Computed values

With DFT-HSE06, we obtain for Cu2CdGeSe2S2 [C2] a theoretical direct band gap of 1.24 eV.
Calculations on Cu2CdSiS4 [C2/m] with DFT-HSE06 yield a theoretical direct band gap of 2.32 eV. Measurements on Cu2CdSiS4 (Pmn21) find an optical gap of 2.52 eV (at an unstated temperature, by diffuse reflectance spectroscopy).
Calculations on CdInF3 [P4/nmm] with DFT-HSE06 yield a theoretical direct band gap of 1.66 eV and a theoretical energy gap including spin-orbit interaction of 1.31 eV.
With DFT-HSE06, we obtain for BaMg2Bi2 [I4/mmm] a theoretical direct band gap of 0.85 eV and a theoretical energy gap including spin-orbit interaction of 0.12 eV.